According to DFT (PBEsol), ordered Ni2Ge0.25Si0.75 (space group Imm2, orthorhombic) (at 4 GPa) has an a-axis lattice constant of 3.875 Å, a unit-cell parameter b of 9.810 Å, a c of 6.719 Å, a ρ_calc of 8.146 g/cm^3, a nearest-neighbor distance averaged over all atoms of 2.299 Å and a smallest first-neighbour distance of nickel of 2.209 Å. According to DFT (PBE), a two-dimensional (2D) nanosheet of platinum diselenide has an a-axis lattice constant of 3.747 Å, a nearest-neighbor distance averaged over all atoms of 2.528 Å, a thickness between the outermost atoms of 2.617 Å, a smallest first-neighbour distance of platinum of 2.528 Å and a maximum first-shell bond length around platinum of 2.528 Å. At the DFT (PBEsol) level, HfVO4 (space group Pc, monoclinic) shows an a-axis lattice constant of 4.889 Å, a unit-cell parameter b of 4.852 Å, a c of 5.291 Å, a ρ_calc of 7.814 g/cm^3, a nearest-neighbor distance averaged over all atoms of 1.896 Å and a cell angle beta (conventional cell) of 96.53 deg. According to DFT (PBE), SnGe2SiO8 (space group Pmmm, orthorhombic) (-1% uniaxial strain along [010]) has an a-axis lattice constant of 2.957 Å, a unit-cell parameter b of 6.275 Å, a c of 6.447 Å, a ρ_calc of 5.830 g/cm^3, a nearest-neighbor distance averaged over all atoms of 1.876 Å and a smallest first-neighbour distance of silicon of 1.761 Å. According to r2SCAN+rVV10, ZrMoSe3Te (space group P3m1) (-1.6% biaxial strain in the (0001) plane) has an a-axis lattice constant of 3.466 Å, a c of 13.59 Å, a ρ_calc of 6.482 g/cm^3, a nearest-neighbor distance averaged over all atoms of 2.643 Å, a smallest first-neighbour distance of tellurium of 2.918 Å and a maximum first-shell bond length around tellurium of 2.918 Å. At the DFT (PBEsol) level, δ′-Ti2N (space group I41/amd) shows an a-axis lattice constant of 4.106 Å, a c of 8.775 Å, a ρ_calc of 4.927 g/cm^3, a nearest-neighbor distance averaged over all atoms of 2.030 Å, a smallest first-neighbour distance of nitrogen of 2.030 Å and a maximum first-shell bond length around nitrogen of 2.059 Å. In experiments on Ti2N (I41/amd), a = 4.14, c = 8.805 Å (α, tetragonal). In experiments on Ti2N (P42/mnm), the density is 4.91 g/cm³ (X-ray density). According to DFT (PBE), Mg3FeB8 (space group Cmmm, orthorhombic) (+1% biaxial strain in the (001) plane) has an a-axis lattice constant of 6.814 Å, a unit-cell parameter b of 10.61 Å, a c of 3.022 Å, a ρ_calc of 3.273 g/cm^3, a nearest-neighbor distance averaged over all atoms of 1.965 Å and a smallest first-neighbour distance of boron of 1.717 Å. According to DFT (PBE), ordered Ge2.5Si0.5N4 (space group Pm, monoclinic) (-1% uniaxial strain along [001]) has an a-axis lattice constant of 8.042 Å, a unit-cell parameter b of 3.082 Å, a c of 7.969 Å, a ρ_calc of 4.863 g/cm^3, a nearest-neighbor distance averaged over all atoms of 1.817 Å and a smallest first-neighbour distance of germanium of 1.833 Å. At the DFT (PBEsol) level, BaCdSb2 (space group I4/mmm) (-4.5% biaxial strain in the (001) plane) shows an a-axis lattice constant of 4.322 Å, a c of 25.02 Å, a ρ_calc of 7.010 g/cm^3, a nearest-neighbor distance averaged over all atoms of 3.068 Å, a smallest first-neighbour distance of barium of 3.443 Å and a maximum first-shell bond length around barium of 4.113 Å. In the lab, unstrained BaCdSb2 (SrZnBi2 type, I4/mmm) shows a = 4.558, c = 24.16 Å (single crystal, X-ray diffraction) and a density of 6.56 g/cm³ (single crystal, X-ray density, X-ray diffraction). At the DFT (PBEsol) level, Si2N2O (space group Cmc21) (+3% biaxial strain in the (001) plane) shows an a-axis lattice constant of 9.199 Å, a unit-cell parameter b of 5.687 Å, a c of 4.813 Å, a ρ_calc of 2.643 g/cm^3, a nearest-neighbor distance averaged over all atoms of 1.687 Å and a smallest first-neighbour distance of silicon of 1.655 Å. Measurements on Si2N2O (Cmc21) find a = 8.843, b = 5.473, c = 4.835 Å (on the paper's own axes). Measurements on unstrained Si2N2O (sinoite, Cmc21) find a density of 2.84 g/cm³. According to DFT (PBE), wurtzite BeS (space group P63mc) (at 5 GPa) has an a-axis lattice constant of 3.383 Å, a c of 5.579 Å, a ρ_calc of 2.467 g/cm^3, a nearest-neighbor distance averaged over all atoms of 2.076 Å, a smallest first-neighbour distance of sulfur of 2.076 Å and a maximum first-shell bond length around sulfur of 2.085 Å. As measured, BeS (cubic, F-43m) at ambient pressure has a density of 2.36 g/cm³ (298 K). At the DFT (PBE) level, Mg4AuBi2Sb3 (space group Pm, monoclinic) (-1.2% uniaxial strain along [100]) shows an a-axis lattice constant of 7.348 Å, a unit-cell parameter b of 4.779 Å, a c of 8.784 Å, a ρ_calc of 5.813 g/cm^3, a nearest-neighbor distance averaged over all atoms of 2.827 Å and a smallest first-neighbour distance of gold of 2.647 Å. At the PBE+D3(BJ) level, TiSSe (space group P-3m1) shows an a-axis lattice constant of 3.381 Å, a c of 12.00 Å, a ρ_calc of 4.443 g/cm^3 and a nearest-neighbor distance averaged over all atoms of 2.467 Å. At the DFT (PBEsol) level, K2NiO2 (space group I4/mmm, tetragonal) (-3.6% biaxial strain in the (001) plane) shows an a-axis lattice constant of 3.777 Å, a c of 12.88 Å, a ρ_calc of 3.053 g/cm^3, a nearest-neighbor distance averaged over all atoms of 2.087 Å, a smallest first-neighbour distance of potassium of 2.688 Å and a maximum first-shell bond length around potassium of 2.763 Å. Experimentally, unstrained K2NiO2 (I4/mmm) has a = 3.953, c = 12.853 Å. According to DFT (PBEsol), ordered PbS0.5Se0.5 (space group R-3m, rhombohedral) (at 1 GPa) has an a-axis lattice constant of 4.217 Å, a c of 20.65 Å, a ρ_calc of 8.229 g/cm^3, a nearest-neighbor distance averaged over all atoms of 2.962 Å, a smallest first-neighbour distance of selenium of 3.021 Å and a maximum first-shell bond length around selenium of 3.021 Å. At the DFT (PBE) level, AgCuSn2 (space group P-3m1) shows an a-axis lattice constant of 4.288 Å, a c of 5.437 Å, a ρ_calc of 7.843 g/cm^3 and a nearest-neighbor distance averaged over all atoms of 2.726 Å. According to r2SCAN+D3(BJ), WMoS4 (space group P-6m2) has an a-axis lattice constant of 3.169 Å, a c of 12.36 Å, a ρ_calc of 6.304 g/cm^3 and a nearest-neighbor distance averaged over all atoms of 2.403 Å. At the DFT (PBEsol) level, ordered InAs0.75Sb0.25 (space group Cm, monoclinic) shows an a-axis lattice constant of 14.53 Å, a unit-cell parameter b of 4.384 Å, a c of 7.598 Å, a ρ_calc of 5.615 g/cm^3, a nearest-neighbor distance averaged over all atoms of 2.654 Å and a cell angle beta (conventional cell) of 100.1 deg. According to DFT (PBE), Be15V6Mn8 (space group Fm-3m, cubic) has an a-axis lattice constant of 10.49 Å. At the PBE+D3(BJ) level, NbWS2Te2 (space group P3m1, trigonal) (-3% uniaxial strain along [11-20]) shows an a-axis lattice constant of 3.378 Å, a c of 12.95 Å, a ρ_calc of 7.888 g/cm^3, a nearest-neighbor distance averaged over all atoms of 2.530 Å, a smallest first-neighbour distance of tellurium of 2.711 Å and a maximum first-shell bond length around tellurium of 2.791 Å. At the PBE+D3(BJ) level, In4TeSe2S (space group P3m1, trigonal) (P3m1 order with 25% unlike pairs) shows an a-axis lattice constant of 4.065 Å, a c of 16.74 Å, a ρ_calc of 5.384 g/cm^3 and a nearest-neighbor distance averaged over all atoms of 2.678 Å. At the DFT (PBE) level, In2B5AlN8 (space group P3m1, trigonal) (+1% biaxial strain in the (0001) plane) shows an a-axis lattice constant of 2.890 Å, a c of 19.58 Å, a ρ_calc of 4.957 g/cm^3, a nearest-neighbor distance averaged over all atoms of 1.649 Å, a smallest first-neighbour distance of nitrogen of 1.479 Å and a maximum first-shell bond length around nitrogen of 1.824 Å. According to DFT (PBEsol), Ga6N5P (space group Cm, monoclinic) (+3% biaxial strain in the (001) plane) has an a-axis lattice constant of 12.55 Å, a unit-cell parameter b of 3.389 Å, a c of 7.685 Å, a ρ_calc of 5.493 g/cm^3, a nearest-neighbor distance averaged over all atoms of 2.000 Å and a smallest first-neighbour distance of nitrogen of 1.956 Å. According to DFT (PBEsol), ZrSiO4 (space group P-4m2) (at 5 GPa) (remark: doubtful) has an a-axis lattice constant of 3.308 Å, a c of 5.332 Å, a nearest-neighbor distance averaged over all atoms of 1.883 Å and a Zr-site bond length averaged over the 4 nearest neighbours of 1.947 Å.